Computed values

HSE06 predicts that tetragonal ScZrN<sub>2</sub> (space group P4/mmm, #123) (ε = -1.5% along [110], all other strain components zero) (remark: without LO-TO splitting) has a top optical phonon of 561 cm⁻¹.
r2SCAN predicts that Nb2W3Mo4 (space group P-3m1) (+0.5% biaxial strain in the (0001) plane) has a lattice constant a of 4.514 Å, a lattice constant c of 8.289 Å, a density of 12.73 g/cm³, a mean distance to the nearest neighbour of 2.732 Å, a shortest distance from W to its first shell of neighbours of 2.725 Å and a longest distance from W to its first shell of neighbours of 3.191 Å.
LAK gives tetragonal PbSiP<sub>2</sub> (space group I-42d, #122) (lattice parameters set to CdSiP<sub>2</sub> values) a density of states within about 0.2 eV of the Fermi level of 0.184 states/eV per atom.
AM05 gives tetragonal TiMoNi (space group I4mm, #107) an energy of formation of -0.13 eV per atom.
vdW-DF2 gives tetragonal Cd<sub>2</sub>YSi<sub>2</sub> (space group I4/mmm, #139) (remark: doubtful: it includes the strain energy of another functional's geometry) an energy of formation of 0.03 eV per atom.
PET-MAD-S 1.6 (machine-learned potential) gives cubic Ba<sub>2</sub>GaNbO<sub>6</sub> (space group Fm-3m, #225) a lowest optical phonon at the zone centre (negative if imaginary) of 135.2 cm⁻¹, a mean lattice thermal conductivity at 300 K of 7.850 W/(m K) and a mean lattice thermal conductivity at 300 K with a single isotope of each element of 7.899 W/(m K).
r²SCAN+D3(BJ) predicts that C2SbO3 (space group C2/m) has a hole mass (harmonic mean over directions) of 0.683 m_e and a highest zone-centre vibration of the computed cell of 1820 cm⁻¹.
When Mg3NSb (Pm-3m) is measured, the smallest direct gap is 1.3 eV (film, 295 K, optical absorption onset). HSE06 gives antiperovskite Mg<sub>3</sub>NSb ((001) in-plane biaxial strain of +0.8%) a theoretical smallest direct gap of 1.503 eV.